DFT results

LaCeAl2Sn2 (P-6m2); r2SCAN; largest spin moment on one atom: 0.992 μB
CaBi3 (Pm-3m); PBEsol; volume: 29.7 Å³/atom
Cs2AgCrCl6 (P-3m1), +2% uniaxial strain along [11-20], other dimensions held; HSE06; magnetic moment: 0.30 μB/atom
AuSn2Sb2 (Aea2), (001) biaxial strain, ε = +1%; PBEsol; longest distance from Au to its first shell of neighbours: 2.977 Å; strain normal to the (001) plane: -1.097 %
SbGaS2Te (Imm2), at a pressure of 1 GPa; r2SCAN; volume: 29.5 Å³/atom
cadmium germanium nitride (R3m); PET-MAD-S 1.6 (machine-learned potential); lowest optical phonon at the zone centre (negative if imaginary): 93.88 cm⁻¹
cubic indium phosphide (F-43m); r2SCAN (remark: without LO-TO splitting); highest zone-center phonon: 296 cm-1 [experiment: highest zone-centre phonon = 306.9 cm⁻¹ (zinc blende (B3), confocal micro-Raman)]
HgZnSSe (R3m), at a pressure of 1 GPa; SCAN (remark: doubtful: so small a gap may close between the k-points); theoretical band gap: 0.04 eV
Ru2HgSi (P4/mmm); revPBE; density of states within about 0.2 eV of the Fermi level: 1.065 states/eV per atom; mean Fermi velocity: 3.167 10⁵ m/s
InGaP2 (P3m1), -1% uniaxial strain along [0001]; r2SCAN; theoretical band gap: 1.03 eV [experiment: unstrained Ga0.5In0.5P (alloy, F-43m): band gap = 1.98 eV]
InGaAlP3 (P3m1), input structure: variant 1 in space group P3m1; PBE; lattice constant a: 3.997 Å; lattice constant c: 39.28 Å; density: 3.722 g/cm³; mean distance to the nearest neighbour: 2.414 Å; shortest distance from Ga to another atom: 2.384 Å
ZrTiTa4Si12 (P2); r2SCAN; mean distance from the Ta site to its 10 nearest neighbours: 2.712 Å